First-principles data

We ran PBEsol on KNaTm$_2$Pb$_4$ in P4/mmm and found that its constant-volume pressure rise per kelvin at room temperature from DFT-PBEsol is 2.49 MPa/K and its adiabatic dT/dP at room temperature (DFT-PBEsol) is 15.0 K/GPa.
When NbAlB$_4$ in P6/mmm is calculated with r2SCAN, the calculated E$_g$ is 0.00 eV.
When alpha-MnSe is calculated with r2SCAN+rVV10, the mean atomic volume is 19.6 Å3/atom. Measurements on it find a volume of 20.66 Å³/atom (diffraction).
We ran r2SCAN+rVV10 on antiperovskite Na$_3$OI and found that its maximum phonon frequency ω$_{max}$ at the Gamma point (no NAC) is 331 cm⁻¹, its ν (strongest IR line) is 331 cm⁻¹, its ratio of strongest-line to total infrared intensity (I$_{max}$/I$_{tot}$) is 66 %, its integrated molar absorption coefficient of the strongest IR line is 820 km/mol per formula unit and its total integrated infrared absorption intensity per unit volume is 12.35 km/mol per Å³.
We ran r2SCAN, of the electrons alone, at long wavelengths on YBiMoO$_6$ in Pca2$_1$ and found that its refractive index is 2.211 and its optical birefringence is 0.026.
When Cu$_3$CdSeI$_3$ in P$\bar{3}$m1 is calculated with r2SCAN+D4, the net magnetization is 0.00 μB/atom.
When AcPtSb in F-43m is calculated with HSE06, the calculated E$_g$ is 0.00 eV.
When PbSnO$_3$ in R3c is calculated with r2SCAN, the optical dielectric constant calculated with r2SCAN is 5.43.
We ran r2SCAN on WB2O6 in Cm and found that its mean atomic volume is 14.9 Å3/atom.
We ran HSE06 on Li$_3$SbS$_3$ in R3m and found that its calculated lowest direct bandgap is 3.64 eV, its D$_{calc}$ is 2.86 g/cm³ and its E$_{hull}$ (compound itself excluded from the hull) is 40 meV atom⁻¹.
When La$_2$Au in Cmc2$_1$ is calculated with r2SCAN, the enthalpy of formation is -0.60 eV atom⁻¹.
When CaPtGe in I4$_1$md is calculated with PBEsol, the net magnetization is 0.00 μB/atom.
We ran an optimally tuned hybrid with spin-orbit coupling on defect chalcopyrite ZnGa$_2$Se$_4$ and found that its calculated E$_g$ is 2.79 eV. When it is measured, the band gap is 2.2 eV (defect chalcopyrite, 298 K, approximate).
We ran HSE06 on YAl3C3 in R3m and found that its calculated E$_g$ is 1.25 eV.
We ran r2SCAN on K$_2$O$_2$ in Cmce and found that its electron DOS mass is 1.83 mₑ, its m*$_e$ along the lightest axis is 0.75 mₑ, its maximum directional electron effective mass is 1.95 mₑ, its energy separation to the next conduction band at the CBM is 1.56 eV, its hole DOS mass is 9.16 mₑ and its lowest hole effective mass in any crystal direction is 6.39 mₑ.
We ran rev-vdW-DF2 on Al$_2$I$_3$Br$_3$ in P31m and found that its net magnetization is 0.00 μB/atom.
We ran PBEsol on NaCaVO$_4$ in Cmcm and found that its electronic contribution to the dielectric constant is 3.37, its frequency of the softest optical mode at the Brillouin-zone center is 62 cm⁻¹, its highest optical phonon frequency for q → 0 including the nonanalytic term is 945 cm⁻¹ and its 1/ε$_∞$ − 1/ε_0 is 0.222.
We ran r2SCAN on GaOCl in Pca2$_1$ and found that its electronic contribution to the dielectric constant is 2.86.
When KNa2BP2 in C2/m is calculated with r2SCAN, the optical dielectric constant calculated with r2SCAN is 3.97.
When Hg$_2$UO$_4$ in R$\bar{3}$m is calculated with r2SCAN+rVV10, the calculated lowest direct bandgap is 1.93 eV.
We ran vdW-DF3-opt2 on PbGe3Se4 in R3m and found that its D$_{calc}$ is 6.30 g/cm³ and its E$_{hull}$ (compound itself excluded from the hull) is 26 meV atom⁻¹.
When InNbCl$_6$ in P312 is calculated with r2SCAN+rVV10, the enthalpy of formation is -1.45 eV atom⁻¹.
When Li$_2$AuSb in P6$_3$/mmc is calculated with r2SCAN+rVV10, the mean atomic volume is 19.7 Å3/atom. When Li2AuSb (F-43m) is measured, the volume is 16.71 Å³/atom (diffraction).
We ran r2SCAN+rVV10 on KBr$_2$ in C2/m and found that its mean atomic volume is 36.0 Å3/atom.